First-principles data

* trigonal FeHf2Pd9 in P-3m1: PBEsol+SOC (remark: not the ground state) net magnetization 0.36 μB/atom
* L12 Fe3Ga, biaxial ε∥ = -2%, (001) plane: r2SCAN+SOC net magnetization 1.82 μB/atom
* Ba2CuNiO4 in C2/m: LDA+U net magnetization 0.12 μB/atom
* CsCl-type CoSi in Pm-3m: MS-B86bl net magnetization 0.46 μB/atom
* rhombohedral CoCr2O6Sn in R3: DFT-r2SCAN net magnetization 0.30 μB/atom
* Fe2GaNi inverse Heusler alloy, lattice fixed to that of Fe2NiSi: DFT-HSE06 net magnetization 1.40 μB/atom; vs experimental value: unstrained Fe2GaNi (inverse Heusler, Hg2CuTi type, F-43m): saturation moment per atom 1.222 μB (SQUID magnetometry)
* Cs2MnCl4Br2 in I4/mmm: DFT-r2SCAN net magnetization 0.33 μB/atom
* orthorhombic CoCsS2 in Immm, -1.2% [001] uniaxial strain: DFT-HSE06 net magnetization 1.00 μB/atom